Computed values

| crystal | symmetry | system | theory | remark | result | measured |
|---|---|---|---|---|---|---|
| Al5 Bi1 P4 | P2₁ | - | r²SCAN+rVV10 | - | atomic volume 22.2 Å³/atom | - |
| Rb2 Sb1 Sc1 Se4 | R3̄m | - | vdW-DF3-opt2 | - | formation enthalpy -1.16 eV/atom | - |
| Ba1 Fe1 N1 | Cmcm | - | r2SCAN | - | net spin moment 0.00 μB/atom | - |
| Si1 Ta1 | Pnma | treated as non-magnetic | r2SCAN | - | atomic volume 15.2 Å³/atom | - |
| LiBO2 | Pca21 | - | r2SCAN | - | calculated Eg 8.85 eV | LiBO2 (P21/c): optical gap = 7.56 eV (vacuum-UV transmission cutoff) |
| As1 Ra1 Rb1 | P6₃/mmc | - | r2SCAN | - | net spin moment 0.00 μB/atom | - |
| Fe2 Ge2 Zr1 | I4/mmm | - | r2SCAN | the magnetic order is undecided | highest magnetic moment on any atom 2.73 μ_B; magnetic polarization J 0.00 T; magnitude of the spin polarization at the Fermi level 0.00 %; energy gain of the FM state over the most stable alternative spin configuration -4 meV per magnetic atom | - |
| GdV | C2/m | - | r2SCAN | the magnetic order is undecided | highest magnetic moment on any atom 7.65 μ_B; magnetic polarization J 1.94 T; magnitude of the spin polarization at the Fermi level 10 % | - |
| Br6 Ga1 Ho1 | P1̄ | - | r²SCAN+rVV10 | 4f levels left out | calculated Eg 3.03 eV | - |
| Li2HfTeO6 | R3 | - | r²SCAN+rVV10 | - | compression modulus 142 GPa | - |
| Cd2 In1 Li1 Te4 | Pmn2₁ | light: lamp, lifetime: 1, gap: HSE06, bands: semilocal | AMSET (on r²SCAN's bands) | - | electron mobility μn in the solar cell 239.2 cm2/V·s; hole mobility (μh) of the cell's absorber 25.9 cm2/V·s | - |
| Cu2 O6 W1 | P6₃/mcm | - | r2SCAN | - | calculated Eg 0.33 eV | - |
| Mo1 N5 Y3 | I4/mcm | - | r2SCAN | - | volumetric mass density 5.93 g/cm3; ΔE vs. competing phases 115 meV atom⁻¹; cohesive energy per atom 6.03 eV/atom | - |
| Co6 Ni5 Zn1 | P4/mmm | - | PBEsol | - | formation enthalpy -0.04 eV/atom | - |
| ordered Sn₀.₇Ge₀.₃ | P1̄ | - | r2SCAN | - | volumetric mass density 5.56 g/cm3; ΔE vs. competing phases 29 meV atom⁻¹; cohesive energy per atom 3.42 eV/atom; total density of states (TDOS) at EF 0.01 per eV per atom | - |
| trigonal silver fulminate (AgCNO) | - | - | r²SCAN+rVV10 | - | net spin moment 0.00 μB/atom | - |